{"compound": "LiV2Se4", "space_group": "C2/m", "system": "double counting: fixed, kelvin: 600", "method": "PBEsol+DMFT at 600 K with a fixed double counting, paramagnetic", "paramagnet's gap by DMFT [eV]": 0.0, "mass enhancement by DMFT": 2.6, "electronic heat capacity coefficient γ by DMFT, per formula unit [mJ/(mol K²)]": 57.9, "paramagnet's largest lasting local moment along one axis by DMFT [μB]": 1.2, "largest instantaneous local moment along one axis by DMFT [μB]": 2.14}
{"compound": "LiTlTe", "space_group": "P4/nmm", "method": "r²SCAN+rVV10", "energy of formation [eV/atom]": -0.73}
{"compound": "K2FeIO6", "space_group": "Fm-3m", "method": "r²SCAN+rVV10", "calculated band gap [eV]": 1.20}
{"compound": "Ba5Ta2O9Cl2", "space_group": "P63/mmc", "method": "DD-r²SCANH with spin-orbit coupling", "excess of the least direct gap over the band gap by DD-r2SCANH [eV]": 0.00}
{"compound": "NbMoO2F4", "space_group": "Imm2", "method": "r²SCAN+U", "density [g/cm³]": 3.78}
{"compound": "ordered Hf0.5Zr0.5Br2", "space_group": "Pm", "method": "r²SCAN+rVV10", "energy of formation [eV/atom]": -1.42}
{"compound": "PdCuBe2", "space_group": "Fm-3m", "method": "r2SCAN", "volume [Å³/atom]": 10.4}
{"compound": "Os2Si3", "space_group": "P-4c2", "method": "r2SCAN", "volume [Å³/atom]": 14.0, "expt.": "volume = 13.75 Å³/atom (diffraction)"}
{"compound": "LiGdMgSn", "space_group": "F-43m", "method": "r2SCAN", "energy of formation [eV/atom]": -0.26}
{"compound": "CsSrBi", "space_group": "Pnma", "method": "HSE06", "calculated band gap [eV]": 1.50}
{"compound": "NiTeCl", "space_group": "P42/mmc", "method": "r2SCAN", "remark": "the magnetic order is undecided", "largest atomic moment [μB]": 0.24, "magnetisation [T]": 0.00, "size of the spin polarisation at Fermi level [%]": 0.0, "lead of parallel spins over the best other order [meV per magnetic atom]": -2}
{"compound": "YMn2O5(OH)", "space_group": "P21", "method": "r²SCAN+rVV10", "largest atomic moment [μB]": 2.40, "magnetisation [T]": 0.00, "lead of parallel spins over the best other order [meV per magnetic atom]": -25.8}
{"compound": "RbBaSrCd6", "space_group": "Imm2", "method": "r2SCAN", "net moment [μB/atom]": 0.00}
{"compound": "PaBeSi", "space_group": "P63/mmc", "method": "r2SCAN", "remark": "the magnetic order is undecided", "largest atomic moment [μB]": 0.47, "magnetisation [T]": 0.15, "size of the spin polarisation at Fermi level [%]": 11, "lead of parallel spins over the best other order [meV per magnetic atom]": 1}
{"compound": "rhombohedral BaTiO3", "method": "the RPA on formation and cohesion (on PBEsol's orbitals)", "cohesive energy by the RPA [eV per atom]": 6.00}
{"compound": "Rb2PaF6", "space_group": "P-31m", "method": "r2SCAN", "calculated least direct gap [eV]": 1.60}
{"compound": "LiSr2Mg2N3", "space_group": "P63/mmc", "method": "PBEsol", "rise of pressure for each kelvin at fixed volume and 300 K by PBEsol [MPa/K]": 3.89}
{"compound": "Lu2InF7", "space_group": "Cmm2", "method": "HSE06", "calculated least direct gap [eV]": 5.37, "density [g/cm³]": 5.84, "energy above competing phases [meV/atom]": 9}
{"compound": "TaPt2", "space_group": "Immm", "method": "r2SCAN", "energy of formation [eV/atom]": -0.80}
{"compound": "Sr2Co2O5", "space_group": "Pbam", "method": "r²SCAN+U", "net moment [μB/atom]": 0.00}
{"compound": "Ca2ThI6", "space_group": "P3m1", "method": "HSE06", "calculated band gap [eV]": 0.79}
{"compound": "Cu3Co3O8", "space_group": "Imm2", "method": "r2SCAN", "net moment [μB/atom]": 0.00}
{"compound": "HgF2", "space_group": "I41/amd", "method": "PBE", "volume [Å³/atom]": 23.6, "expt.": "HgF2 (Fm-3m): volume = 14.17 Å³/atom (diffraction)"}
{"compound": "GeAs2O4F2", "space_group": "P1", "method": "PBE", "calculated least direct gap [eV]": 4.63}
{"compound": "MnRhBe2", "space_group": "Fm-3m", "method": "r2SCAN", "volume [Å³/atom]": 10.6}
{"compound": "cubic double perovskite Rb2NaBiF6", "method": "r2SCAN", "bulk modulus [GPa]": 39}
{"compound": "AgPbF7", "space_group": "P-1", "method": "HSE06", "energy of formation [eV/atom]": -1.45}
{"compound": "metamunirite (NaVO3)", "method": "DD-r²SCANH", "calculated band gap [eV]": 6.21, "expt.": "NaVO3 (C2/c): band gap = 3.1 eV (powder, 295 K, diffuse reflectance)"}
{"compound": "(CNCl)4(C2Cl6)", "space_group": "P-1", "method": "r²SCAN+rVV10", "volume [Å³/atom]": 20.8}
{"compound": "LiLuO2", "space_group": "Fd-3m", "method": "r2SCAN", "volume [Å³/atom]": 11.9}
{"compound": "CoMn2NbO6", "space_group": "R3", "method": "r2SCAN", "largest atomic moment [μB]": 3.89, "magnetisation [T]": 0.65, "lead of parallel spins over the best other order [meV per magnetic atom]": -95}
{"compound": "LuMnO3", "space_group": "Pnma", "method": "r²SCAN+U+rVV10", "calculated least direct gap [eV]": 0.50, "expt.": "LuMnO3 (P63cm): smallest direct gap = 1.5 eV (film, direct Tauc plot)"}